Simulation summary

Q: What does SCAN give for the point defect Hf_Mg in cubic Laves phase MgZn2 (site fraction 1/8) (remark: doubtful: it includes the strain energy of another functional's geometry)?
A: The ΔE_sub is -0.14 eV.

Q: What does DFT-PBEsol give for a sheet of Al3GaTe2Se2?
A: The nearest-neighbor distance averaged over all atoms is 2.530 angstrom, the vertical height h between the lowest and highest atoms is 5.029 angstrom, the lattice parameter a is 3.899 angstrom, the lattice parameter b is 6.748 angstrom, the Al–neighbour distance averaged over the 4 closest atoms is 2.573 angstrom and the Ga–neighbour distance averaged over the 4 closest atoms is 2.518 angstrom.

Task: estimate the DFT (r2SCAN) result for the point defect Te_Cr (q = 0) in rhombohedral AgCrTe2 [R3m] (28-atom cell, chemical potentials of the pure elements) (remark: doubtful: it includes the strain energy of another functional's geometry).
Answer: ΔE_f 2.18 eV

Q: What does HSE06@PBE give for tetragonal O4SiZr(100) [I-4m2] (3.7 Å thick film)?
A: The ionisation energy is 8.59 eV.

Task: estimate the PBE0 result for triclinic Al6As2GeInP6 [P1] (middle impurity pair) (remark: doubtful).
Answer: total spin moment per cell 0.002 Bohr magnetons

Task: estimate the DFT-PBE result for Sc2InN3 [C2/m].
Answer: In–neighbour distance averaged over the 6 closest atoms 2.344 angstrom

Task: estimate the PET-OMat-S (machine-learned potential) result for monoclinic O8Ru3W [P2/m].
Answer: Hill shear modulus 100.0 GPa and Young's modulus E in the Hill approximation 263.4 GPa

Task: estimate the PET-OMAD-S+D3(BJ) (machine-learned potential) result for monoclinic HNaS(110) [P2_1/m] (8.7 Å thick film).
Answer: surface formation energy 0.35 J m-2

Q: What does DFT-PBEsol give for Ta3Nb [Fm-3m]?
A: The V/N is 17.6 A^3/atom.

Q: What does RPBE give for the point defect N_O (site 6 of 9) in rhombohedral Ca3O5Si [R3m] (site fraction 1/15) (remark: doubtful: it includes the strain energy of another functional's geometry)?
A: The ΔE_sub is 5.19 eV.

Task: estimate the DFT-PBEsol result for bcc Fe [Im-3m].
Answer: density of states within about 0.4 eV of the Fermi energy 0.937 states/eV per atom, spin polarization around the Fermi energy 34.77 %, maximum site-projected spin moment 2.090 Bohr magnetons, direction-averaged Drude plasma frequency 7.022 eV and orientation-averaged ρλ product 5.077 10⁻¹⁶ Ω m²
Experimentally, Fe (Im-3m) has an ordered moment of 2.22 μB (bcc, for Fe, polarised neutron diffraction) and a plasma energy of 4.09 eV (Drude fit by eye to infrared optical constants).

Q: What does DFT-PBE give for a neutral Li vacancy in LiPtIn2 [Fm-3m] (32-atom cell)?
A: The density of states within about 0.4 eV of the Fermi energy is 0.273 states/eV per atom.

Q: What does PBE+D3(BJ) give for monoclinic ordered Mg0.6Zn0.4O [C2/m] (remark: doubtful)?
A: The hole effective mass (harmonic mean over directions) is 1.573 mₑ.

Task: estimate the DFT-PBE result for orthorhombic CdMnS2(100) [Pmn2_1] (4.1 Å thick film).
Answer: surface formation energy 0.33 J m-2

Task: estimate the HSE06@PBE result for the point defect V_S (q = 0) in zinc blende CdS (32-site supercell).
Answer: calculated largest energy gap near the Fermi level 2.456 eV and calculated ε(lowest unoccupied) − ε(highest occupied) 2.456 eV
Experiment gives undoped CdS (sphalerite, F-43m) a band gap of 2.42 eV (298 K).

Q: What does DFT (r2SCAN) give for the point defect Ga_In (q = 0) (site 4 of 4) in monoclinic As3Ga2In4P3 [Cm] (36-atom cell, chemical potentials of the pure elements)?
A: The ΔE_f is -0.24 eV.

Q: What does r2SCAN+rVV10 give for orthorhombic CNNb2(010) [Pmmn] (6.6 Å thick film) (remark: doubtful)?
A: The density of states within about 0.2 eV of the Fermi energy is 0.444 states/eV per atom.

Task: estimate the DFT-PBE result for trigonal ordered Ba0.5Ca0.5ReH9 [P-3m1].
Answer: m_e* 1.55 mₑ

Q: What does PBE+rVV10L give for the (100) surface of TiMo [Cmmm] (4.8 Å film)?
A: The electron work function is 3.64 eV.

Task: estimate the DFT-PBE result for the point defect Bi_W in rhombohedral MoN3TaW [R3] (+0.75% biaxial strain in the (0001) plane, 1/4 doping).
Answer: lattice parameter a 5.068 angstrom, c-axis length 8.842 angstrom, mean dopant-site bond length (CN = 6) 2.446 angstrom and per-atom volume change ΔV/V_0 3.090 %

Q: What does SevenNet-0 (machine-learned potential) give for monoclinic AgAl5Cu4 [Cm]?
A: The Hill shear modulus is 22.20 GPa and the Young's modulus E in the Hill approximation is 62.16 GPa.

Task: estimate the optB88-vdW result for triclinic Se2SnTe2W [P-1].
Answer: heat of formation -0.15 eV atom⁻¹

Task: estimate the hybrid DFT (HSE06) result for trigonal ordered Ga0.5Al0.5As0.5Sb0.5(11-20) [P3m1] (4.2 Å thick film).
Answer: EA 3.54 eV

Task: estimate the DFT-PBE result for tetragonal SrHfO3 [I4/mcm].
Answer: average high-frequency dielectric constant 4.369, direction-averaged n(0) 2.090 and optical anisotropy Δn (n_e − n_o) 0.029

Q: What does DFT-PBE give for orthorhombic IrO4W(100) [Cmmm] (6.6 Å thick film)?
A: The density of states within about 0.2 eV of the Fermi energy is 0.552 states/eV per atom.

Task: estimate the vdW-DF-C09 result for rutile HfO2(001) (4.8 Å thick film).
Answer: ionisation energy 4.56 eV

Q: What does DFT (r2SCAN) give for the point defect Zn_In in a sheet of InSe (site fraction 1/24)?
A: The calculated largest energy gap near the Fermi level is 1.258 eV and the calculated ε(lowest unoccupied) − ε(highest occupied) is 0.461 eV.

Task: estimate the DFT-PBEsol result for a two-dimensional structure of S4Se2Sn3 (remark: doubtful).
Answer: ionisation energy 6.11 eV

Q: What does PBE0@PBE give for thortveitite-type As2Cd2O7(110) (5.6 Å thick film)?
A: The calculated band gap E_g is 4.46 eV.

Task: estimate the rev-vdW-DF2 result for cubic ordered ZnTe0.75Se0.25 [P-43m].
Answer: hole effective mass (harmonic mean over directions) 0.158 mₑ

Q: What does DFT (r2SCAN) give for orthorhombic GeO4Ti [Cmmm] (remark: doubtful: it includes the strain energy of another functional's geometry)?
A: The heat of formation is -2.58 eV atom⁻¹.

Q: What does DFT-PBE give for rock salt CrN(110) [Fm-3m] (4.3 Å thick film) (remark: not the ground state; doubtful)?
A: The net magnetic moment μ is 1.05 μB per atom.